DFT results

| Compound | Method | Lattice constant a [Å] | Lattice constant b [Å] | Lattice constant c [Å] | Density [g/cm³] | Mean distance to the nearest neighbour [Å] | Shortest distance from Co to another atom [Å] | observed |
|---|---|---|---|---|---|---|---|---|
| MnP-type cobalt monophosphide | DFT (r2SCAN) | 5.023 | 3.249 | 5.506 | 6.646 | 2.178 | 2.178 | a = 5.08, b = 3.28, c = 5.59 Å (powder X-ray diffraction, on the paper's own axes), density = 6.402 g/cm³ (x-ray) |